DFT results

Ga12PdY4 in Im-3m, #229, (100) face, terminated by half a layer of Ga over Y4Ga2; DFT (r2SCAN); WF 3.3 eV
ordered ZnTe0.75Se0.25 in P-43m, #215, Te and Zn on each other's sites, charge: 0; r2SCAN+rVV10; energy cost of swapping two nearby atoms 5.27 eV
AlCuSTe in Cc, #9, Ni-on-Cu substitution, in the growth environment that most promotes this defect; r2SCAN with HSE06 band edges; defect formation enthalpy with the Fermi energy at midgap 0.69 eV
yttrium oxyfluoride (YOF) in Pnma, #62; DFT (r2SCAN); theoretical direct band gap 6.18 eV [expt.: YOF (R-3m): band gap 7.2 eV (powder)]
dilithium naphthalenedicarboxylate (C12H6Li2O4) in P2_1/c, #14; r2SCAN+rVV10 with HSE06 band edges (remark: only lower bounds); n-type pinning energy below the conduction band minimum -0.27 eV
InO3Sc in R-3, #148, In-on-Sc antisite defect, in the growth environment that most promotes this defect; r2SCAN with HSE06 band edges; defect formation enthalpy with the Fermi energy at midgap 0.07 eV
Y2Ni2Ga in Immm, (101) surface, ending in half a plane of Ga over Y; DFT (r2SCAN); WF 3.1 eV
AlB2GaO6 in R-3, #148, (01-12) face, terminated by half a layer of O over half a layer of B2O2, half a layer of O and GaAl; DFT (r2SCAN); filled surface-state level above Ev 0.76 eV; depth of empty surface states below the conduction band minimum 0.71 eV; average surface stress (fxx + fyy)/2 (positive in tension) 2.0 N/m
BaIn2O4 in P21/m, Mg on In's site, site 2e at 0.84 0.25 0.89; hybrid DFT (HSE06) (remark: further charges may be stable); donor level (+1/0) above Ev 0.58 eV; donor level (+1/0) below Ec 3.12 eV; acceptor level (0/−1) above Ev 0.61 eV; acceptor level (0/−1) below Ec 3.10 eV
CaTiTeO6 in P312, (11-22) surface, ending in O over 2 O, from the bulk band edges; hybrid DFT (HSE06); VBM depth below vacuum 8.7 eV
dicalcium aluminate (Ca2Al2O5) in Fmmm, #69, Li-on-Ca substitution; r2SCAN with HSE06 band edges (remark: further charges may be stable); luminescence band width at 300 K for capture of an electron by the defect with charge 0 0.69 eV
BiS2 in P21, (001) surface, ending in Bi over S; r2SCAN+rVV10; surface relaxation Δz of the outer Bi atoms (relative to the slab center, outward positive) -0.41 Å
Sr4As2Te in Fd-3m, (111) surface, ending in half a plane of As over Te, from the bulk band edges; hybrid DFT (HSE06); VBM depth below vacuum 5.2 eV
hafnia (HfO2) in Pca2_1, #29, K at an interstitial site; r2SCAN with HSE06 band edges (remark: further charges may be stable); N_unpaired (q = +1) 0.00; N_unpaired (q = 0) 1
Cu3V0.5As1.5O8 in P-1, random alloy; DFT (r2SCAN); average sphere-integrated spin moment magnitude per Cu atom 0.67 μB
barium disilicate (BaSi2O5) in C2/c, #15, Cr-on-Si substitution, 8f site at (0.07, 0.11, 0.77); hybrid DFT (HSE06); double acceptor level (−1/−2) above Ev 5.79 eV; double acceptor level (−1/−2) below Ec 0.79 eV
calcium orthogermanate (Ca2GeO4) in Pnma, #62, (010) face, terminated by half a layer of Ca over O; DFT (r2SCAN); surface relaxation Δz of the outer Ca atoms (relative to the slab center, outward positive) -0.29 Å
InPdSr in Pnma, #62, (101) face, terminated by SrPd over Sr; DFT (r2SCAN); WF 2.7 eV
AlP3Si in Pnma, #62, vacant P site, 8d site (0.11, 0.06, 0.61); r2SCAN with HSE06 band edges; ZPL (h⁺ capture at q = 0) 0.54 eV; relaxation energy for hole capture in charge state 0 0.30 eV; mean energy of the phonons coupled to hole capture by a centre of charge 0 32 meV; Huang–Rhys factor (lower bound) for hole capture in the 0 charge state 9.3; classical activation energy for non-radiative capture of a hole by the defect with charge 0 0.05 eV
Ni2HfSb in P63/mmc, dilute Al solute; DFT (r2SCAN) (remark: it replaces Sb; with a chemical potential of -0.44 eV for the replaced atom); E_sol relative to the pure solute element -1.02 eV
BBaLaS4 in P2_1/m, #11, (110) face, terminated by B over half a layer of S and S, from the bulk band edges; hybrid DFT (HSE06); VBM depth below vacuum 6.5 eV
Co2Sn2Th in P4/nmm, #129, (101) face, terminated by Th over CoSn; DFT (r2SCAN); local moment on the cobalt atoms nearest the surface 1.42 μB
orthorhombic silicon diselenide, N-on-Se substitution; hybrid DFT (HSE06) (remark: further charges may be stable); zero-phonon transition energy for electron capture by the q = 0 defect 1.99 eV; structural relaxation energy after a defect of charge 0 captures an electron 0.88 eV; mean phonon energy of the q → q − 1 electron-capture transition with q = 0 50 meV; classical ΔEb for nonradiative electron capture at charge 0 0.35 eV; photoluminescence peak energy for radiative recombination of a conduction-band electron with the defect in charge state 0 1.11 eV; luminescence band width at 300 K for capture of an electron by the defect with charge 0 0.57 eV
GeSb4Se7 in P-3m1, #164, (0001) face, terminated by Se over Sb, Se and Sb, from the bulk band edges; hybrid DFT (HSE06); electron affinity (EA) 4.8 eV